Computed values

formula & symmetry & case & expt. & functional & remark & result \\
\hline
Ca$_{2}$ZnO$_{2}$ClBr & I4mm & - & - & SevenNet-l3i5+D3(BJ) (machine-learned potential) & - & E$_{f}$ -2.30 eV atom⁻¹ \\
PbAl$_{2}$Si$_{2}$O$_{8}$ & P$\bar{3}$ & - & - & GGA-PBEsol & doubtful & hole effective mass (harmonic mean over directions) 2.393 m0 \\
Sn$_{2}$Pb$_{3}$Se$_{2}$Te$_{3}$ & R3m & - & - & SCAN0 & - & calculated E$_{g}$ 1.23 eV \\
SrN3Br & P21/m & - & - & r²SCAN & - & calculated density 3.809 g/cm^3; average nearest-neighbor distance ⟨d$_{NN}$⟩ 1.885 Å; a-axis lattice constant 5.516 Å; b 4.333 Å; c 7.785 Å; angle β between the conventional lattice vectors a and c 100.9 degrees \\
HfZrC$_{2}$ & P4/mmm & - & - & r²SCAN & - & density of states N(E) averaged over approximately E$_{F}$ ± 0.2 eV 0.117 states/eV per atom \\
Ca$_{2}$AgGaTe$_{4}$ & I$\bar{4}$2m & - & - & r²SCAN & - & E$_{f}$ -0.93 eV atom⁻¹ \\
CeFeGe$_{3}$ & I4mm & - & band gap = 0 eV (a metal, no gap) & EV93 & - & calculated E$_{g}$ 0.00 eV \\
Mo$_{2}$WSe$_{6}$ & Cm & at 1 GPa & - & GFN1-xTB (tight binding) & doubtful: it relaxed to a cell whose proportions differ from the given one's by over 8% & volume 19.1 Å³ per atom \\